Simulation summary

Crystal  Symmetry  Case  expt.  Functional  Remark  Result
M-YTaO₄  C2/c, No. 15  -  highest zone-centre phonon 825 cm⁻¹ (powder, Raman at room temperature)  DFT (r2SCAN)  without LO-TO splitting  highest optical phonon frequency at Γ 820 cm^-1
LiHfIrGe  F-43m, No. 216  -  -  DFT (PBEsol)  -  cell volume per atom 14.8 A^3/atom
BaLaF₅  C2/c, No. 15  -  -  HISS+SOC  -  average electron effective mass 0.79 m₀
In₂GaN₂As  P3m1, No. 156  -  -  DFT (PBEsol)  -  B_0 99 GPa
ScAuO  P4/nmm  -  -  SevenNet-l3i5+D3(BJ) (machine-learned potential)  doubtful: it relaxed to a cell whose proportions differ from the given one's by over 8%; without LO-TO splitting  highest optical phonon frequency at Γ 544 cm^-1
alpha-PbO  P4/nmm  -  volume 19.83 Å³/atom (295 K, diffraction)  rVV10  -  cell volume per atom 20.8 A^3/atom
ordered Hg₀.₅Zn₀.₅Te  I-42d, No. 122  external pressure of 4.5 GPa  -  hybrid DFT (HSE06)  -  cell length a 6.186 Å; cell length c 12.29 Å; crystallographic density D_x 7.363 g/cc; mean nearest-neighbour distance 2.632 Å
Ta2HfVN4  P4mm  on the lattice of Ta2NbVN4  -  DFT (r2SCAN)  -  D(E) averaged from about 0.2 eV below to about 0.2 eV above E_F 0.433 states/eV per atom
AgAlSe₂  P3m1, No. 156  under uniaxial strain of -1.5% in the [1-100] direction  -  revTPSS  -  strain energy per atom 1.233 meV atom⁻¹; uniaxial stress (+ tensile, − compressive) -1.258 GPa
NiAs-type BaO  -  under uniaxial strain of +2.4% in the [1-100] direction  -  SG4  -  strain energy per atom 2.411 meV atom⁻¹; uniaxial stress (+ tensile, − compressive) 1.741 GPa
TiSnS₄  P222₁, No. 17  -  -  DFT (PBEsol)  -  lowest optical phonon frequency at Γ (imaginary shown as negative) 43.05 cm^-1; mean electronic dielectric constant ε_∞ 7.145; n_avg (long-wavelength limit, mean over directions) 2.673
GeSSe  P2₁/m, No. 11  -  -  r²SCAN+rVV10  doubtful: the gap is so narrow that the bands may be crossed or inverted  calculated VBM–CBM gap 0.12 eV
Ba2CaTa2O8  R-3m  -  -  DFT (PBEsol)  -  average electron effective mass 0.44 m₀
NaLiAgBi  F-43m, No. 216  at the lattice parameters of NaLiAgSb  -  DFT (LDA)  -  calculated VBM–CBM gap 0.00 eV
Cu2GeSe2Te  Imm2  -  -  DFT (PBEsol)  -  cell volume per atom 22.7 A^3/atom
L12 TiCo₃  -  +1.5% biaxial strain in (001), no Poisson relaxation  -  DFT (r2SCAN)  doubtful  net magnetic moment μ 0.70 Bohr magnetons per atom